Simulation summary

With DFT-PBEsol, we obtain for HgIn₄P₄S (No. 160) (remark: without LO-TO splitting) a highest-frequency Γ mode without LO–TO splitting of 331 cm-1.
With DFT-PBEsol, we obtain for rock-salt CTi (remark: without LO-TO splitting) a highest-frequency Γ mode without LO–TO splitting of 542 cm-1.
With DFT (r2SCAN), we obtain for F₈KP₂Rb (No. 5) (on the lattice of RbKAs2F8) (remark: without LO-TO splitting) a highest-frequency Γ mode without LO–TO splitting of 801 cm-1.
With DFT (r2SCAN), we obtain for Ag₃Zr₂ (No. 129) (+2% biaxial strain in the (100) plane, other dimensions held) (remark: without LO-TO splitting) a highest-frequency Γ mode without LO–TO splitting of 204 cm-1.
With DFT (r2SCAN), we obtain for BiNbTiV (No. 139) (-1% biaxial strain in the (100) plane) (remark: without LO-TO splitting) a highest-frequency Γ mode without LO–TO splitting of 262 cm-1.
With DFT-PBEsol, we obtain for As₂Ga₂In₃P₃ (No. 44) (+2% biaxial strain in the (001) plane) (remark: without LO-TO splitting) a highest-frequency Γ mode without LO–TO splitting of 326 cm-1.
Calculations on BeCdSSe (No. 25) with DFT-PBEsol (remark: without LO-TO splitting) yield a highest-frequency Γ mode without LO–TO splitting of 513 cm-1.
In experiments on In0.8Ga0.2As (alloy, F-43m), the highest zone-centre phonon is 250 cm⁻¹ (far-infrared reflectivity). With DFT (r2SCAN), we obtain for As₅GaIn₄ (No. 82) (remark: without LO-TO splitting) a highest-frequency Γ mode without LO–TO splitting of 241 cm-1.